DFT results

compound & symmetry & system & measured & theory & remark & result \\
\hline
AuAg2In & I4/mmm & neutral Ag vacancy, 36-atom cell, from the pure elements & - & DFT-HSE06 & doubtful: it includes the strain energy of another functional's geometry & formation energy 0.53 eV \\
D022 VAl$_3$ & - & Si atom occupying a vanadium lattice site (Si$_{\mathrm{V}}$), 1-in-9 replacement & - & r2SCAN+SOC & - & density of electronic states g(E) within roughly 0.4 eV on either side of the Fermi level 0.396 states/eV per atom \\
MnAu3 & Fmmm & - & - & HISS & - & density of electronic states g(E) within roughly 0.4 eV on either side of the Fermi level 0.197 states/eV per atom; largest atomic spin magnetic moment 4.639 μB \\
Ca2ScO3 & Immm & - & - & DFT-PBEsol & - & bulk modulus B$_0$ 138 GPa \\
ordered Sn$_{0.6}$Ge$_{0.4}$Se$_2$ & No. 2 & neutral Ge antisite on the Sn site (Ge$_{\mathrm{Sn}}$) (site 2 of 2), supercell of 30 atoms & - & optB88-vdW & - & calculated gap between the highest occupied and lowest unoccupied levels 0.191 eV \\
Pd20Te7 & R-3 & Ga substituting for Pd (site 1 of 4), 1 in 20 & - & DFT-PBEsol & - & substitution energy E$_{sub}$ -0.25 eV \\
Sc2PdCu & P4/mmm & (110) surface, 9.2 Å film & - & DFT-HSE06 & doubtful: it includes the strain energy of another functional's geometry & surface energy γ 1.24 J/m^2 \\
ordered In$_{0.8}$Ga$_{0.2}$P$_{0.2}$Sb$_{0.8}$ & No. 8 & - & - & DFT-r2SCAN & - & shortest nearest-neighbor distance 2.569 angstrom \\
I6 La1 Na1 Tl2 & No. 146 & - & - & DFT (LDA) & doubtful: it includes the strain energy of another functional's geometry & formation enthalpy -1.32 eV/atom \\
Hf5In3 & Cmmm & neutral Hf vacancy (site 2 of 3), 32-atom cell, In-rich & - & PET-OMat-S (machine-learned potential) & - & formation energy 1.36 eV \\
B1 Pd6 Y2 & No. 225 & neutral Y-site vacancy (V$_{\mathrm{Y}}$), 36-atom supercell, referenced to the pure elements & - & PET-OMat-S (machine-learned potential) & - & formation energy 2.86 eV \\
Al1 Ga2 In3 N6 & No. 146 & Pb atom occupying a Ga lattice site (Pb$_{\mathrm{Ga}}$) (site 1 of 2), 1-in-4 replacement & - & r2SCAN+rVV10 & - & total magnetic moment per cell 0.906 μB; largest atomic spin magnetic moment 0.192 μB \\
Pd2 Sn3 Sr3 & No. 12 & - & - & DFT-PBEsol & - & lattice constant a 17.22 angstrom; cell length b 4.662 angstrom; c-axis length 5.520 angstrom; ρ 6.340 g cm⁻³; average nearest-neighbor distance ⟨d$_{NN}$⟩ 2.911 angstrom; conventional unit-cell parameter β 100.5 deg \\
Cr1 Mo2 N2 Ta1 & No. 99 & Nb atom occupying a Ta lattice site (Nb$_{\mathrm{Ta}}$), 1-in-4 replacement & - & DFT-r2SCAN & doubtful: it includes the strain energy of another functional's geometry & substitution energy E$_{sub}$ -0.04 eV \\
ordered Cd$_{0.8}$Zn$_{0.2}$Se$_{0.4}$Te$_{0.6}$ & No. 160 & (11$\bar{2}$0)-oriented surface, thickness t = 4.4 Å & - & DFT-r2SCAN & - & surface energy γ 0.24 J/m^2 \\
Al1 Fe3 Ga1 & No. 166 & (10$\bar{1}$1)-oriented surface, thickness t = 8.3 Å & - & DFT-PBEsol & - & work function Φ 4.38 eV \\
Au4Cu & I4/mmm & neutral Au vacancy (next to 8 Au and 4 Cu), 25-atom cell & - & DFT-r2SCAN & - & density of electronic states g(E) within roughly 0.4 eV on either side of the Fermi level 0.264 states/eV per atom \\
O1 Ti12 Zr6 & No. 166 & neutral H interstitial (H$_{\mathrm{i}}$), supercell of 38 atoms & - & DFT-PBEsol & - & density of electronic states g(E) within roughly 0.4 eV on either side of the Fermi level 1.179 states/eV per atom \\
S3 Zr2 & No. 148 & - & - & DFT-PBEsol & - & density of electronic states g(E) within roughly 0.2 eV on either side of the Fermi level 0.409 states/eV per atom \\
Ca2MgPd3As4 & P-4m2 & - & - & optB88-vdW & - & density of electronic states g(E) within roughly 0.4 eV on either side of the Fermi level 0.361 states/eV per atom \\
La3 S1 Te2 & No. 164 & (11$\bar{2}$0)-oriented surface, thickness t = 8.6 Å & - & r2SCAN+SOC & - & density of electronic states g(E) within roughly 0.2 eV on either side of the Fermi level 0.668 states/eV per atom \\
ramsdellite TiO2 & Pnma & - & volume 11.43 Å³/atom (diffraction) & DFT-PBEsol & - & volume 11.3 Å3/atom \\
La1 O6 Os1 Rb2 & No. 225 & - & - & DFT-HSE06 & - & density of electronic states g(E) within roughly 0.4 eV on either side of the Fermi level 0.385 states/eV per atom \\
karelianite (V$_2$O$_3$) & - & Cl atom occupying an O lattice site (Cl$_{\mathrm{O}}$), 1-in-24 replacement & - & DFT-r2SCAN & doubtful: the cells may be in different spin or electronic states, so their differences needn't come from the stated change & density of electronic states g(E) within roughly 0.4 eV on either side of the Fermi level 0.489 states/eV per atom; spin polarization around the Fermi energy 58.84 %; total magnetic moment per cell 23.05 μB; largest atomic spin magnetic moment 1.632 μB \\
Au2 Ca1 Si2 & - & thin (100)-oriented layer, ~11 Å thick & - & DFT (LDA) & - & work function Φ 4.55 eV \\
CaMgGe & Pnma & (100) surface, 18.5 Å film & - & DFT-PBEsol & - & calculated VBM–CBM gap 0.00 eV \\
Hf4AuC2S & P-6m2 & neutral S vacancy, 32-atom cell & - & DFT-PBEsol & - & mean radial displacement of the defect's first coordination shell (positive outward) -0.014 angstrom; maximum host-atom displacement Δr$_{max}$ 0.046 angstrom \\
Nb1 S2 Se6 W3 & No. 44 & neutral W-site vacancy (V$_{\mathrm{W}}$) (next to 6 Se), supercell of 24 atoms & - & DFT-r2SCAN & - & density of electronic states g(E) within roughly 0.4 eV on either side of the Fermi level 0.418 states/eV per atom \\
Li2HfCl6 & R-3 & sheet, 1 layer & - & HISS & - & ionisation energy 9.69 eV \\
Ga2 Ir2 La1 Sr1 & No. 164 & Cu atom occupying an Ir lattice site (Cu$_{\mathrm{Ir}}$), 1-in-8 replacement & - & DFT-PBEsol & - & density of electronic states g(E) within roughly 0.4 eV on either side of the Fermi level 0.576 states/eV per atom \\
Mg5 Mn1 S6 & No. 12 & Se atom occupying a S lattice site (Se$_{\mathrm{S}}$) (site 1 of 2), x_Se = 4.17% & - & PBEsol+DMFT & - & long-time d-shell moment in the paramagnet (maximum over sites) 4.798 μB; instantaneous d-shell moment (maximum over sites) 4.819 μB \\
MnCrAlO$_4$ spinel & No. 74 & neutral Cr antisite on the Al site (Cr$_{\mathrm{Al}}$), 28-atom supercell, referenced to the pure elements & - & DFT-HSE06 & doubtful: it includes the strain energy of another functional's geometry & formation energy 1.89 eV \\